Q: What does GW (G₀W₀@r2SCAN) give for C5H4N2O3Se2 [P-1] (at 2 GPa)?
A: The calculated minimum direct energy gap is 4.123 eV.

Task: estimate the evGW@r2SCAN result for SnI2 [Pnma].
Answer: calculated minimum direct energy gap 3.170 eV
In the lab, SnI2 (layered 2H-PbI2 type (1T) monolayer, P-3m1) shows a band gap of 2.94 eV (monolayer, film, scanning tunnelling spectroscopy).

Q: What does HSE06 give for alpha-PbO [P4/nmm] (+2% uniaxial strain along [100])?
A: The calculated minimum direct energy gap is 3.295 eV and the direction-averaged hole mass m_h (harmonic mean) is 1.638 m_0.
When unstrained PbO (P4/nmm) is measured, the smallest direct gap is 2.84 eV (300 K, optical absorption).

Task: estimate the HSE06 result for Mg8Si3GeO16 [No. 6].
Answer: calculated minimum direct energy gap 6.275 eV and median optical excitation energy 14.35 eV

Q: What does PBE0-1/3 give for Mg2Hg5STe6 [No. 8]?
A: The calculated minimum direct energy gap is 1.741 eV.

Task: estimate the HSE06 result for MgCd2Hg2Te5 [No. 119] (ε_[001] = -1%, uniaxial).
Answer: calculated minimum direct energy gap 1.028 eV, strain energy per atom 0.287 meV/atom and uniaxial stress (tension positive) -0.241 GPa

Q: What does HSE06 give for ilmenite-type cadmium metastannate?
A: The calculated minimum direct energy gap is 2.879 eV.
Experimentally, it has a band gap of 3.07 eV (ilmenite).

Task: estimate the AM05 result for CS14 [No. 166] (under 3 GPa pressure).
Answer: calculated minimum direct energy gap 2.274 eV

Task: estimate the RS-DDH result for post-perovskite magnesium metagermanate [No. 63] (+2% biaxial strain parallel to (100)).
Answer: calculated minimum direct energy gap 5.200 eV and median optical excitation energy 13.26 eV
In the lab, unstrained MgGeO3 (Pbca) shows an optical gap of 5.68 eV (polycrystal, 295 K, diffuse reflectance).

Task: estimate the HSE06 result for Ag3AuC4N4S4 [No. 1].
Answer: calculated minimum direct energy gap 3.495 eV

Task: estimate the HSE06 result for tantalum(V) nitride [No. 63] (+1% biaxial strain parallel to (100)).
Answer: calculated minimum direct energy gap 2.458 eV

Q: What does TM give for InGa3Al4As8 [No. 5] (under 1.5 GPa pressure)?
A: The calculated minimum direct energy gap is 1.116 eV.

Task: estimate the HSE06 result for InGa4P2As3 [No. 44] (ε_[010] = -3%, uniaxial).
Answer: calculated minimum direct energy gap 1.525 eV, strain energy per atom 8.656 meV/atom and uniaxial stress (tension positive) -3.911 GPa

Q: What does HSE06 give for In2Al2NP3 [No. 25]?
A: The calculated minimum direct energy gap is 0.963 eV.

Task: estimate the LDA result for CdAlSbTe [No. 160].
Answer: calculated minimum direct energy gap 0.978 eV

Q: What does LC-ωPBE give for Cu2HgSiSSe3 [No. 8]?
A: The calculated minimum direct energy gap is 5.585 eV and the median optical excitation energy is 10.23 eV.

Q: What does HSE06@PBE give for 2H-LiTaSe2?
A: The calculated minimum direct energy gap is 1.964 eV.

Task: estimate the HSE06 result for CsRbAgBi [No. 38].
Answer: calculated minimum direct energy gap 1.172 eV, Hill shear modulus 5.51 GPa, Hill Young's modulus E_H 14.51 GPa, relative energy E_rel (reference: P21/m structure) 6.84 meV/atom, polycrystalline Poisson's ratio ν (Hill average) 0.317 and longitudinal sound velocity v_l (polycrystalline) 1.997 km s⁻¹

Task: estimate the PBE0 result for Na2La2AsCl5 [No. 139].
Answer: calculated minimum direct energy gap 1.202 eV

Q: What does HSE06 give for InGa3Al3As7 [No. 160]?
A: The calculated minimum direct energy gap is 1.238 eV.

Q: What does HSE06 give for B20 RuGe [No. 198] (ε_[001] = +1.5%, uniaxial) (remark: doubtful)?
A: The calculated minimum direct energy gap is 0.649 eV.
In the lab, unstrained RuGe (B20 cubic, P213) shows a band gap of 0.15 eV (ceramic, electrical resistivity).

Q: What does r2SCAN+SOC give for Ca2TeF2 [No. 164] (-1.5% biaxial strain parallel to (11-20))?
A: The calculated minimum direct energy gap is 1.753 eV.

Q: What does r2SCANh give for ScInO3 [No. 31]?
A: The calculated minimum direct energy gap is 3.985 eV.

Q: What does DD-r2SCANH give for CAl4Cl6O [R3m] (at 1 GPa)?
A: The calculated minimum direct energy gap is 4.497 eV.

Task: estimate the N12 result for Al6BAs7 [No. 160] (+1.5% biaxial strain parallel to (0001)).
Answer: calculated minimum direct energy gap 0.287 eV

Task: estimate the r2SCANh result for zirconium silicate [No. 166].
Answer: calculated minimum direct energy gap 2.728 eV

Q: What does HSE06+D3(BJ) give for tribromofluoromethane [No. 62]?
A: The calculated minimum direct energy gap is 4.801 eV.

Q: What does AM05 give for tantalum pentoxide [No. 12]?
A: The calculated minimum direct energy gap is 3.445 eV.
In the lab, Ta2O5 (Amm2) shows a band gap of 4.0 eV (powder, diffuse reflectance).

Task: estimate the HSE06+D3(BJ) result for CH2ClI [No. 33].
Answer: calculated minimum direct energy gap 4.692 eV and direction-averaged hole mass m_h (harmonic mean) 2.530 m_0

Q: What does AM05 give for Pb3MgSe4 [No. 166] (uniaxial strain ∥ [1-100]: +1.5%, transverse dimensions constant)?
A: The calculated minimum direct energy gap is 0.562 eV.

Q: What does M06-2X give for PbCdSTe [No. 160] (under 1.5 GPa pressure)?
A: The calculated minimum direct energy gap is 3.478 eV.

Task: estimate the MS-PBEl result for MgBe2S3 [No. 9].
Answer: calculated minimum direct energy gap 3.942 eV